DFT (PBEsol) predicts that a sheet of WMoSSe3 (remark: doubtful) has an ionization energy of 5.21 eV.
DFT-LDA gives AuInO2 (#99) (remark: doubtful: it includes the strain energy of another functional's geometry) a ΔH_f of -0.48 eV/atom.
DFT (PBEsol) predicts that HfZr2TiS8 (P-4m2) has a calculated VBM–CBM gap of 0.30 eV.
PBE+D3 gives CsGeI3 (R3m) a calculated VBM–CBM gap of 0.84 eV. As measured, it has a band gap of 1.63 eV.
HSE06@PBE predicts that Li3AgCl3Br (#107) has a calculated VBM–CBM gap of 3.80 eV.
DFT (PBEsol) predicts that ZrMoCoSi2 (I-4m2) has a net magnetization of 0.19 μB per atom.
HSE06@PBE predicts that ordered Mg0.5Zn0.5Se (#160) has a calculated lowest direct bandgap of 2.473 eV.
DFT (PBEsol) predicts that NaCl-type lanthanum monotelluride (remark: without LO-TO splitting) has a highest Γ-point phonon frequency of 156 cm⁻¹.